PBE0@PBE run on SnSiO4 in Cmmm, lattice parameters set to SnGeO4 values finished: calculated E_gap = 3.7 eV
PBE run on YCu4Al8 in I4/mmm, uniaxially strained by -3% along [110] finished: mean strain normal to the load axis = 0.761 %
r2SCAN run on LuIn3 in Pm-3m finished: bulk modulus B0 = 62 GPa
PBE run on cubic Rb2SnI6, +2.4% (001) biaxial strain, out-of-plane dimension fixed (remark: doubtful: the gap is so narrow that the bands may be inverted) finished: electron effective mass m* = 0.27 m_e
LDA run on HfSSe, sheet (remark: doubtful) finished: electron effective mass m* = 0.34 m_e
HSE06@PBE run on GeSi5N8 in Pm finished: calculated E_gap = 5.5 eV
MACE-MPA-0+D3(BJ) (machine-learned potential) run on InGaPAs in Pmm2, biaxial ε∥ = -0.75%, (001) plane finished: lowest optical-branch frequency at the BZ center (negative for an imaginary mode) = 66.81 cm⁻¹
PBEsol run on ZrGa2 in Fddd finished: E_f = -0.4 eV per atom
PBE run on Sr2TiRuO6 in P4/mmm, biaxial ε∥ = -1.5%, (001) plane finished: DOS within ~0.2 eV of EF = 0.419 states/eV per atom, ΔE vs. the undeformed cell = 6.540 meV atom⁻¹, half-trace of the in-plane stress tensor (compression negative) = -5.268 GPa
LDA run on WN in P63mc finished: DOS within ~0.4 eV of EF = 0.390 states/eV per atom
r2SCAN+rVV10 run on Sr2Bi2Te5 in P-3m1 finished: V/N = 37 Å^3/atom
revPBE run on BaSrZr2O6 in Imm2, -3% biaxial strain in the (010) plane (remark: doubtful: it includes the strain energy of another functional's geometry) finished: ΔE vs. the undeformed cell = 63.73 meV atom⁻¹
PET-OMAD-S (machine-learned potential) run on Al2AsP in F-43m finished: Vickers hardness predicted by an empirical model = 5.849 GPa, longitudinal wave speed cL in a polycrystal = 6.442 km s⁻¹, S-wave velocity of the polycrystalline material = 3.554 km s⁻¹, Debye temperature derived from elastic moduli = 423.1 K
optB88-vdW run on ZrAg in Pm-3m (remark: doubtful: it includes the strain energy of another functional's geometry) finished: E_f = 0.0 eV per atom
HSEsol run on LaBi in Fm-3m finished: calculated E_gap = 0.0 eV; vs experiment: band gap 0 eV (NaCl type, a metal, no gap)
PET-OMat-S (machine-learned potential) run on WSi2 in P4/mmm (remark: without LO-TO splitting) finished: highest-frequency Γ mode without LO–TO splitting = 488 cm⁻¹; vs experiment: WSi2 (I4/mmm): highest zone-centre phonon 450 cm⁻¹ (film, Raman scattering)
PBEsol run on VWTe4, sheet, lattice parameters set to TaWTe4 values finished: calculated E_gap = 0.0 eV
SevenNet-0 (machine-learned potential) run on MnFePtNi9 in P4mm, -2% biaxial strain in the (110) plane finished: ΔE vs. the undeformed cell = 8.342 meV atom⁻¹, half-trace of the in-plane stress tensor (compression negative) = -5.820 GPa
LDA run on HfW in Cmmm finished: DOS within ~0.2 eV of EF = 1.121 states/eV per atom, Fermi velocity averaged over the Fermi surface = 5.371 10⁵ m/s
r2SCAN run on NiAg11Sn3Sb in Pm, biaxial ε∥ = -2%, (100) plane finished: DOS within ~0.4 eV of EF = 0.307 states/eV per atom, ΔE vs. the undeformed cell = 4.424 meV atom⁻¹, half-trace of the in-plane stress tensor (compression negative) = -1.893 GPa
PBEsol run on Tl-2201 (Tl2Ba2CuO6) in I4/mmm (remark: doubtful: it includes the strain energy of another functional's geometry) finished: E_f = -1.5 eV per atom
PBE run on NbSiC2 in R3m (remark: without LO-TO splitting) finished: highest-frequency Γ mode without LO–TO splitting = 682 cm⁻¹
PBE run on SnCuPF in P4/mmm finished: elastic tensor component C13 = 34.92 GPa, elastic tensor component C33 = 289.6 GPa, elastic tensor component C44 = 20.35 GPa, ν (Hill average) = 0.275, longitudinal wave speed cL in a polycrystal = 4.586 km s⁻¹, S-wave velocity of the polycrystalline material = 2.556 km s⁻¹
MACE-MPA-0 (machine-learned potential) run on Ag2S in P43212 finished: highest zone-center phonon frequency of the computed cell = 229.5 cm⁻¹